DFT results

Crystal & Space group & Functional & Remark & Result & lab value \\
\hline
Co2NbSc2 & Immm, no. 71 & r²SCAN & the magnetic order is undecided & largest atomic moment 0.56 μB; magnetisation 0.00 T; size of the spin polarisation at Fermi level 0.00 %; lead of parallel spins over the best other order -2 meV per magnetic atom & - \\
Mg4NiO5 & R-3m & r2SCAN+U & - & largest atomic moment 1.68 μB; magnetisation 0.00 T; lead of parallel spins over the best other order -55 meV per magnetic atom & - \\
Ba2MnO6Ti & Fm-3m, no. 225 & r2SCAN+U & - & largest atomic moment 2.64 μB; magnetisation 0.00 T; lead of parallel spins over the best other order -14 meV per magnetic atom & - \\
Cu6La12O25 & C2, no. 5 & r2SCAN+U & - & largest atomic moment 0.83 μB; magnetisation 0.00 T; lead of parallel spins over the best other order -104 meV per magnetic atom & - \\
Fe2O4Sr & Pca2_1, no. 29 & r²SCAN & - & largest atomic moment 3.50 μB; magnetisation 0.00 T; lead of parallel spins over the best other order -435 meV per magnetic atom & - \\
Sc3TaTi & Pnma, no. 62 & r²SCAN & - & largest atomic moment 0.82 μB; magnetisation 0.00 T; size of the spin polarisation at Fermi level 0.00 %; lead of parallel spins over the best other order -20 meV per magnetic atom & - \\
Ba3Co2HgO6 & C2, no. 5 & r2SCAN+U & - & largest atomic moment 2.37 μB; magnetisation 0.00 T; lead of parallel spins over the best other order -50.7 meV per magnetic atom & - \\
AlF12Mn2Na5 & P-1, no. 2 & r2SCANh & - & largest atomic moment 4.16 μB; magnetisation 0.00 T; lead of parallel spins over the best other order -8 meV per magnetic atom & - \\
CrLi4O8V3 & R-3m, no. 166 & r2SCAN+U & - & largest atomic moment 2.39 μB; magnetisation 0.00 T; lead of parallel spins over the best other order -43 meV per magnetic atom & - \\
Fe2Mn5 & Cmmm, no. 65 & r²SCAN & - & largest atomic moment 3.78 μB; magnetisation 0.00 T; size of the spin polarisation at Fermi level 0.00 % & - \\
GdBiFe2O6 & Pm & r²SCAN & - & largest atomic moment 6.87 μB; magnetisation 0.00 T; lead of parallel spins over the best other order -107 meV per magnetic atom & - \\
COs7V2 & P-6m2, no. 187 & r²SCAN & the magnetic order is undecided & largest atomic moment 1.14 μB; magnetisation 0.00 T; size of the spin polarisation at Fermi level 0.00 %; lead of parallel spins over the best other order -1 meV per magnetic atom & - \\
F4Nb & I4/mmm, no. 139 & optB86b-vdW & - & largest atomic moment 0.36 μB; magnetisation 0.00 T; lead of parallel spins over the best other order -84 meV per magnetic atom & - \\
MnRuSn & Pnma, no. 62 & r²SCAN & - & largest atomic moment 3.88 μB; magnetisation 0.00 T; size of the spin polarisation at Fermi level 0.00 %; lead of parallel spins over the best other order -80 meV per magnetic atom & - \\
Ba4Nb3O12Sc & Im-3m, no. 229 & r²SCAN & the magnetic order is undecided & largest atomic moment 0.09 μB; magnetisation 0.03 T; size of the spin polarisation at Fermi level 13 %; lead of parallel spins over the best other order 1 meV per magnetic atom & - \\
CrNdO6Te & P-31c, no. 163 & r2SCAN+U & 4f moments left out & largest atomic moment 2.43 μB; magnetisation 0.00 T; lead of parallel spins over the best other order -5 meV per magnetic atom & - \\
BiCu4O12TlW2 & P2_12_12_1, no. 19 & r2SCAN+U & - & largest atomic moment 0.67 μB; magnetisation 0.00 T; lead of parallel spins over the best other order -5 meV per magnetic atom & - \\
TiTaVO6 & P42nm & r2SCAN+U & - & largest atomic moment 1.52 μB; magnetisation 0.00 T; lead of parallel spins over the best other order -2 meV per magnetic atom & - \\
BaLa2MnS5 & I4/mcm, no. 140 & r²SCAN & - & largest atomic moment 3.99 μB; magnetisation 0.00 T; lead of parallel spins over the best other order -25 meV per magnetic atom & ordered moment = 4.21 μB (for Mn, 7 K, powder neutron diffraction) \\
CTa3TiV2 & Fd-3m, no. 227 & r²SCAN & - & largest atomic moment 0.76 μB; magnetisation 0.00 T; size of the spin polarisation at Fermi level 0.00 %; lead of parallel spins over the best other order -5 meV per magnetic atom & - \\
HgMn2NiO6 & R-3, no. 148 & r2SCAN+U & the magnetic order is undecided & largest atomic moment 2.63 μB; magnetisation 0.44 T; lead of parallel spins over the best other order -35.5 meV per magnetic atom & - \\
K3Ni2O6Sb & P6_3/mcm, no. 193 & r2SCAN+U & - & largest atomic moment 1.71 μB; magnetisation 0.00 T; lead of parallel spins over the best other order -1 meV per magnetic atom & - \\
C2NiPa & P4/nmm, no. 129 & r²SCAN & - & largest atomic moment 0.59 μB; magnetisation 0.00 T; size of the spin polarisation at Fermi level 0.00 %; lead of parallel spins over the best other order -6.6 meV per magnetic atom & - \\
AlCuOTe & P4/nmm, no. 129 & r2SCAN+rVV10 & the magnetic order is undecided & largest atomic moment 0.06 μB; magnetisation 0.08 T; size of the spin polarisation at Fermi level 36 % & - \\
Al4Mn4Si3 & I4/mmm, no. 139 & r²SCAN & - & largest atomic moment 1.82 μB; magnetisation 0.00 T; size of the spin polarisation at Fermi level 0.00 % & - \\
Cr3FeO12Tb4 & P2_1/c, no. 14 & r2SCAN+rVV10 & 4f moments left out & largest atomic moment 3.80 μB; magnetisation 0.00 T; lead of parallel spins over the best other order -89 meV per magnetic atom & - \\
Cr7KO12 & R-3, no. 148 & r²SCAN & the magnetic order is undecided & largest atomic moment 2.52 μB; magnetisation 1.13 T; size of the spin polarisation at Fermi level 100 %; lead of parallel spins over the best other order 2 meV per magnetic atom & - \\
BaCo2MnO6 & R-3, no. 148 & r2SCAN+U & the magnetic order is undecided & largest atomic moment 2.66 μB; magnetisation 0.27 T; lead of parallel spins over the best other order 0.0 meV per magnetic atom & - \\
AgAsCa2Ni2O12V2 & P2_1/c, no. 14 & r2SCAN+U & the magnetic order is undecided & largest atomic moment 1.71 μB; magnetisation 0.00 T; lead of parallel spins over the best other order 0.0 meV per magnetic atom & - \\
Ca2FeO12Si4Zn & C2, no. 5 & r2SCAN+U & - & largest atomic moment 3.48 μB; magnetisation 0.00 T; lead of parallel spins over the best other order -1 meV per magnetic atom & - \\
IrO7Sm3 & P2_12_12_1, no. 19 & r²SCAN & 4f moments left out & largest atomic moment 0.79 μB; magnetisation 0.00 T; lead of parallel spins over the best other order -4 meV per magnetic atom & - \\
MgCoGa2 & I4/mmm & r2SCAN+rVV10 & the magnetic order is undecided & largest atomic moment 0.52 μB; magnetisation 0.00 T; size of the spin polarisation at Fermi level 0.00 %; lead of parallel spins over the best other order -2 meV per magnetic atom & - \\